First-principles data

crystal	symmetry	system	measured	method	remark	result
nickel palladium silicide (NiPdSi2)	P2_1	(100) facet, 4.5 Å thin film	-	MACE-MPA-0 (machine-learned potential)	-	specific surface energy 0.88 J/m^2
indium gallium arsenide (InGa4As5)	I-4	-	-	GFN1-xTB (tight binding)	-	Hill shear modulus 26.97 GPa; Young's modulus E in the Hill approximation 70.34 GPa; elastic stiffness c11 90.42 GPa; elastic stiffness c12 41.62 GPa; elastic stiffness c13 47.22 GPa; elastic stiffness c33 85.96 GPa
cesium sodium oxide (CsNa3O2)	C2/m	(100) facet, 13.4 Å thin film	-	DFT-LDA	-	electron affinity 1.37 eV
tungsten titanium oxide (WTiO4)	Cm	Nb incorporated on the W sublattice (site 1 of 2), dopant: Nb, 16.7%	-	DFT (PBEsol)	-	average DOS within approximately ±0.4 eV of the Fermi level 0.250 states/eV per atom
TiCu	P4/mmm	(110) surface, 9.3 Å film	-	DFT-LDA	-	specific surface energy 2.10 J/m^2
(010)-oriented orthorhombic zinc germanium nitride surface	Pna2_1	9.6 Å thin film	-	DFT (PBEsol)	-	specific surface energy 1.80 J/m^2
FeTaO4 (iron(III) tantalate)	P2_1/c	neutral vacant Ta site, 36 atoms per supercell	-	WC	doubtful	total spin moment ms of the cell 0.333 μB; largest atomic spin magnetic moment 3.264 μB
K2S (dipotassium sulfide)	Fm-3m	-	volume 33.65 Å³/atom (diffraction)	DFT (r2SCAN)	-	V/N 33.9 Å3/atom
Cd2ZnTe3	Imm2	(010) surface, 20.2 Å film	-	DFT (PBEsol)	-	computed smallest valence-to-conduction band gap at the same k-point 1.109 eV
orthorhombic LaScO3	Pnma	-	volume 13.31 Å³/atom (diffraction)	DFT (PBEsol)	-	V/N 13.1 Å3/atom
monoclinic Y2O3	C2/m	(100) surface, 18.2 Å film	-	DFT (r2SCAN)	-	ionization potential (IP) 5.40 eV
(11-20)-oriented CdHgSeTe surface	R3m	4.5 Å thin film	-	HSE06+D3(BJ)	-	computed smallest valence-to-conduction band gap at the same k-point 2.251 eV
lithium manganese arsenide (LiMnAs)	P4/nmm	Zn incorporated on the Li sublattice, 1 out of 8	-	DFT (r2SCAN)	-	total spin moment ms of the cell 0.000 μB; largest atomic spin magnetic moment 3.763 μB
Al2NP	P3m1	(11-20) surface, 7.0 Å film	-	DFT (PBEsol)	-	computed electronic band gap 1.47 eV
CdZnGeO4	Pmma	-	-	mBJ	doubtful	directionally averaged hole effective mass (harmonic mean) 1.892 mₑ
antifluorite diiridium phosphide	-	Te incorporated on the P sublattice, 1 out of 8	-	PET-OMAD-S (machine-learned potential)	-	ΔE_sub 3.56 eV